First-principles data

Crystal	Space group	Case	Method	Remark	Calculated bandgap energy [eV]	measured
YRu3AlSn	No. 191	-	HSE06	-	0.00	-
TiGeO4	No. 119	-	M08-HX	-	7.69	-
Sb2SO6	No. 68	on the lattice of Sb2SeO6	HSE06	-	3.14	-
NiCuAl2	No. 44	+3% biaxial strain in the (001) plane	AM05	-	0.00	-
KUF6	No. 148	-	HISS	-	6.15	-
Al3In2N2Sb3	No. 8	-	PBEsol	-	0.00	-
AuAl3In2Se8	No. 81	-	PBEsol	-	0.43	-
Sr2ScAgO6	No. 225	-	GW (G₀W₀@r2SCAN)	-	2.00	-
Sc3Fe2Co6Ni	No. 166	-	PBEsol	-	0.00	-
In4Ga4SeSTe6	No. 6	-	r2SCAN	-	0.00	-
Tl2Cu2TiSe4	No. 12	-	HSE06	doubtful	0.39	-
HfTiCSi	No. 160	-	rev-vdW-DF2	-	0.00	-
MnCrB4	No. 191	-	HSE06	-	0.00	-
HgO	No. 160	on the lattice of CdO	HSE06	-	0.00	unstrained HgO (Pnma): band gap = 1.9 eV (powder)
Ti6ZnSn	No. 123	-	vdW-DF3-opt1	-	0.00	-
In5P3Sb2	No. 44	+4.5% biaxial strain in the (001) plane	HSE06	-	0.31	-